Simulation summary

PBEsol run on ordered Sn₀.₅Si₀.₁₂₅Ge₀.₃₇₅ (#8), -3% equibiaxial strain in (001) finished: cell parameter a = 15.46 Å, length of lattice vector b = 4.148 Å, cell parameter along the c axis = 7.493 Å, calculated density = 5.535 g/cm^3, mean nearest-neighbour (NN) spacing = 2.524 Å, d_min(Si–first shell) = 2.427 Å
PBE run on AlGaInSb₃ (#156), +1.5% equibiaxial strain in (0001) finished: elastic strain energy = 4.062 meV per atom, average in-plane normal stress (+ tensile, − compressive) = 1.341 GPa
SCAN run on NbP (P-6m2) finished: V/N = 16.1 Å³/atom
r²SCAN run on GaN (#225), lattice parameters set to AlN values finished: bulk elastic modulus = 439 GPa; vs expt.: GaN (NaCl type, Fm-3m): bulk modulus 208 GPa (bulk material, high-pressure phase, high-pressure X-ray diffraction)
MACE-MPA-0 (machine-learned potential) run on V₄CN₃ (#65) finished: E_form = -0.91 eV per atom
r²SCAN run on Ti₂Te₃ (#163), uniaxially strained by -1.6% along [0001] finished: DOS within ~0.4 eV of E_F = 0.725 states/eV per atom, elastic strain energy = 1.616 meV per atom, uniaxial stress (tension positive) = -1.190 GPa
SevenNet-l3i5 (machine-learned potential) run on MoS₂, 2D sheet, -1.6% in-plane uniaxial strain perpendicular to the shortest lattice vector finished: softest optical mode frequency at q = 0 (negative if unstable) = 245.1 1/cm
PBEsol run on Mn2FeCo (P4mm) finished: DOS within ~0.2 eV of E_F = 1.002 states/eV per atom, average Fermi velocity = 1.848 10⁵ m/s, near-E_F spin polarization = 54.88 %, maximum spin magnetic moment on a single atom = 2.567 μ_B
GFN1-xTB (tight binding) run on SnSi2Ge3 (Imm2), +1.2% biaxial strain in the (001) plane finished: elastic strain energy = 2.172 meV per atom, average in-plane normal stress (+ tensile, − compressive) = 1.175 GPa
PBE run on Co₄YLu (#216), uniaxially strained by +2% along [110] finished: V/N = 15.1 Å³/atom
PW91 run on ReTaS₄, 2D sheet finished: EA = 4.51 eV
PBEsol run on ordered Cd₀.₇₅Zn₀.₂₅Se (#156), -0.75% equibiaxial strain in (0001) finished: V/N = 26.5 Å³/atom
r²SCAN run on ScInSiGeO7 (P1) finished: cell parameter a = 4.825 Å, length of lattice vector b = 5.456 Å, cell parameter along the c axis = 5.458 Å, calculated density = 4.576 g/cm^3, mean nearest-neighbour (NN) spacing = 1.753 Å
GFN1-xTB (tight binding) run on SiC (#187) finished: bulk elastic modulus = 79 GPa; vs expt.: SiC (phase not stated): bulk modulus 224 GPa
PBEsol run on PbRb₂O₃ (#63) finished: calculated density = 5.854 g/cm^3, mean nearest-neighbour (NN) spacing = 2.314 Å, cell parameter a = 10.77 Å, length of lattice vector b = 7.470 Å, cell parameter along the c axis = 6.010 Å, mean bond length between the Rb site and its 5 nearest neighbours = 2.926 Å; vs expt.: PbRb2O3 (Pnma): density 5.69 g/cm³ (directly measured, not X-ray density)
PBEsol run on ThAs₂ (#129) finished: V/N = 23.3 Å³/atom; vs expt.: volume 23.86 Å³/atom (diffraction)
PBE run on NaCl-type AlAs finished: V/N = 18.7 Å³/atom; vs expt.: AlAs (F-43m): volume 22.67 Å³/atom (diffraction)
rev-vdW-DF2 run on Sn₂S₃O₁₂ (#148), -2% equibiaxial strain in (0001) (remark: doubtful) finished: electron band mass = 2.89 m0
PET-MAD-S 1.6 (machine-learned potential) run on wurtzite SiGe (P63mc) finished: G_H = 49.00 GPa, VRH-averaged elastic modulus E = 122.1 GPa, energy difference ΔE with respect to the P3m1 phase = 11.87 meV per atom
PW91 run on ZnMn₆GeC₂ (#123) finished: net spin moment = 0.91 μB/atom
PBE run on TbFeB4 (Pbam) finished: cell parameter a = 5.901 Å, length of lattice vector b = 11.42 Å, cell parameter along the c axis = 3.390 Å
HSE03 run on wurtzite InN, +2.4% equibiaxial strain in (0001) (remark: doubtful: the step to a band edge, which was taken from another method's bands, may not hold here) finished: calculated band gap E_g = 0.17 eV; vs expt.: unstrained InN (P63mc): band gap 0.7 eV (photoluminescence)
SevenNet-0+D3(BJ) (machine-learned potential) run on WSTe (#164), -2.25% equibiaxial strain in (0001) finished: V/N = 19.6 Å³/atom
PBE run on ordered Mg₀.₂₅Zn₀.₇₅O (#25) finished: V/N = 12.3 Å³/atom
LDA run on Ti₂LaNaO₆ (#25) finished: distance from O to its farthest first-shell neighbor = 2.004 Å
EAM (force field) run on C14 Laves phase TiFe2 (P63/mmc), -4.5% biaxial strain in the (0001) plane finished: elastic strain energy = 62.09 meV per atom, average in-plane normal stress (+ tensile, − compressive) = -17.88 GPa
PBEsol run on WVO₅ (#38), lattice parameters set to SnWO₅ values finished: net spin moment = 0.13 μB/atom
LDA run on NbWS2Se2, sheet, +0.75% biaxial strain in its plane finished: DOS within ~0.2 eV of E_F = 0.490 states/eV per atom
SevenNet-l3i5 (machine-learned potential) run on Fe2PdMn (P3m1), +2% biaxial strain in the (0001) plane, other dimensions held (remark: not the ground state) finished: elastic strain energy = 8.533 meV per atom, average in-plane normal stress (+ tensile, − compressive) = -0.015 GPa
r²SCAN run on ZnCd₅S₅Se (#3) finished: V/N = 24.9 Å³/atom
r²SCAN run on Al₂Os (#139), +1.6% biaxial strain in (001), no Poisson relaxation finished: softest optical mode frequency at q = 0 (negative if unstable) = 237.5 1/cm
PBE run on Pb5Si3C4 (Pm) finished: E_form = 0.81 eV per atom